PBE run on Mn1 S1 (P6₃/mmc), uniaxial strain ε = -1.2% along [0001] finished: ⟨ε_⊥⟩ = 0.250 %
r2SCAN+rVV10 run on ordered Sn₀.₂Ge₀.₈Se₀.₂Te₀.₈ (Cm), ε_biax = -1% in the (100) plane finished: cell volume per atom = 27.0 Å3/atom
LDA run on Si1 Te1 Zn3 (Pmmm) finished: E_f = 0.23 eV per atom
PET-OMAD-S (machine-learned potential) run on Cu2 Ga1 O4 Sc1 (P312), ε_biax = +3% in the (0001) plane finished: strain energy = 14.81 meV/atom, average in-plane normal stress (+ tensile, − compressive) = 6.387 GPa
PBEsol run on TaNbO4 (Cmmm), at 3 GPa finished: a = 6.947 angstrom, b lattice parameter = 6.956 angstrom, unit-cell edge length c = 2.867 angstrom, calculated density = 8.098 g/cm³, average nearest-neighbor distance ⟨d_NN⟩ = 2.003 angstrom, shortest O–neighbor distance in the first coordination shell = 1.990 angstrom
PBE run on Hf2 N1 Te1 (Pmm2) finished: E_f = -0.67 eV per atom
PBE run on Nb1 Si6 Ta2 (C222), ε_biax = +2% in the (001) plane finished: density of electronic states g(E) within roughly 0.2 eV on either side of the Fermi level = 0.337 states/eV per atom, strain energy = 13.75 meV/atom, average in-plane normal stress (+ tensile, − compressive) = 7.316 GPa
PBE run on As1 Nb1 (I4₁md), uniaxial strain ε = +1.5% along [100] finished: cell volume per atom = 18.0 Å3/atom; vs measured: unstrained As1 Nb1 (I41md): volume 17.39 Å³/atom (diffraction)